Calculated properties

[r²SCAN] Li3AlF6 (C2): density = 2.74 g/cm^3, energy above the lowest-energy combination of other phases = 40 meV/atom, cohesive energy Ec = 4.80 eV atom⁻¹
[phonons alone in r²SCAN, at 300 K] ThS (thorium monosulphide) (Fm-3m): electron mean free path λ (300 K) = 9.8 nm
[r²SCAN] CsAg₃S₂ (C2/m): cell volume per atom = 24.4 Å3/atom; vs experiment: volume 24.09 Å³/atom (diffraction)
[r²SCAN, Reuss's bound at 300 K] NdCo₂B₂ (P2₁/c): bulk modulus (Reuss bound) at room temperature calculated with r²SCAN = 169.4 GPa
[anisotropic Eliashberg theory in PBEsol] PdPt2 (P63/mmc): Tc obtained by solving the anisotropic Eliashberg equations = 0.6 K
[r²SCAN] Na₂Au (P6/mmm): cell volume per atom = 21.1 Å3/atom; vs experiment: Na2Au (I4/mcm): volume 25.31 Å³/atom (diffraction)
[r²SCAN+rVV10] RbTl3Cr2O8 (P21/m): formation enthalpy = -1.71 eV atom⁻¹
[r²SCAN] CsMnTe₂ (I-4m2): net magnetization = 1.00 μB/atom
[r²SCAN+rVV10] RuRhSb₂ (P2₁): formation enthalpy = -0.12 eV atom⁻¹
[r²SCAN+rVV10] Sc₇Ru₆Cl₂ (I4/mmm): formation enthalpy = -0.86 eV atom⁻¹
[r²SCAN with independent particles and HSE06's gap, where absorption reaches 1 per μm] NbOCl₂ (niobium(IV) oxychloride) (Pmn2₁), gap: HSE06, wavelength: 589, thickness: 500 (remark: by direct transitions alone, 0.18 eV above the indirect gap): E(α = 1 μm⁻¹) = 2.08 eV
[r²SCAN] LaYSi₂ (Cmcm): calculated energy band gap = 0.00 eV